We ran GGA-PBE on Nb2O5 [Pmm2, No. 25] and found that its formation energy from the elements is -2.5 eV/atom. As measured, Nb2O5 (phase not stated) has a formation enthalpy of -2.82 eV/atom (298 K, combustion calorimetry). When Rb3Sb2Cl9 [P321, No. 150] is calculated with PET-OMAD-S (machine-learned potential), the formation energy from the elements is -1.4 eV/atom. We ran r2SCAN+SOC on Sr3AsBi [Pm-3m, No. 221] and found that its formation energy from the elements is -1.1 eV/atom. When an isolated sheet of ZrSnSe4 is calculated with r²SCAN (remark: doubtful: it includes the strain energy of another functional's geometry), the formation energy from the elements is -0.9 eV/atom. We ran PBE+U on EuPt2NiGe2 [P63/mmc] and found that its formation energy from the elements is -0.6 eV/atom. When GeSiO4 [Cmmm, No. 65] is calculated with LDA, the formation energy from the elements is -2.6 eV/atom. We ran PET-OMAD-S (machine-learned potential) on Pb6SiC3 [R3m, No. 160] (remark: doubtful: it includes the strain energy of another functional's geometry) and found that its formation energy from the elements is 0.7 eV/atom. When SnCl4 [P2/c] is calculated with SevenNet-l3i5+D3(BJ) (machine-learned potential), the formation energy from the elements is -1.1 eV/atom. When Heusler LiPd2Ge [Fm-3m] is calculated with GGA-PBEsol, the formation energy from the elements is -0.6 eV/atom. When TmYFe4Ge4 [P4/mmm] is calculated with GGA-PBE, the formation energy from the elements is -0.5 eV/atom. We ran GGA-PBE on TmIrNiAs2 [P4/nmm, No. 129] and found that its formation energy from the elements is -0.7 eV/atom. When ScCr2Si3 [I4/mmm, No. 139] is calculated with GGA-PBE, the formation energy from the elements is -0.2 eV/atom. When Pb2Hg2Se3Te [Pm, No. 6] is calculated with GGA-PBEsol, the formation energy from the elements is -0.3 eV/atom. When NbWSSe3 [P3m1, No. 156] is calculated with r²SCAN (remark: doubtful: it includes the strain energy of another functional's geometry), the formation energy from the elements is -0.9 eV/atom. We ran LDA on WReSe4 [P-6m2, No. 187] (remark: doubtful: it includes the strain energy of another functional's geometry) and found that its formation energy from the elements is -0.4 eV/atom. We ran r²SCAN on lautite (CuAsS) and found that its formation energy from the elements is -0.3 eV/atom. In experiments on it, the formation enthalpy is -64.3 kJ/mol (at 298 K, by electromotive force measurements).